First-principles data

Compound, Symmetry, Case, Theory, Remark, Calculated band gap [eV], experiment
hcp silver(10-10) slab, -, 9.9-Å-thick slab, SCC-DFTB (tight binding), -, 0.0, "bulk Ag (Fm-3m): band gap 0 eV (a metal, no gap)"
Al2 Ru1, Fm-3m, -, revPBE, -, 0.0, "Al2 Ru1 (Fddd): band gap 0.3 eV (polycrystal, 95% dense, Arrhenius fit of resistivity above 500 K)"
Cl6 Cs1 K1 La1 Li1, I-4m2, -, HSE06@PBE, doubtful: the result may have an error that comes from the set-up or the analysis, 8.2, -
Cu1 Ti2(0 0 1) slab, I4/mmm, 21.2-Å-thick slab, PBEsol, -, 0.0, -
InAl2BP4, P3m1, "(11-20) surface, 3.8 Å film", PBEsol+D3, -, 1.3, -
Al1 B1 N2, P3m1, -, PBE0@PBE, -, 5.9, -
ordered SbCl1.5I1.5, P31m, -, rSCAN, -, 2.4, -
rock-salt RbH, Fm-3m, -, TPSS, -, 3.4, "optical gap 4.91 eV (at an unstated temperature, by optical transmission)"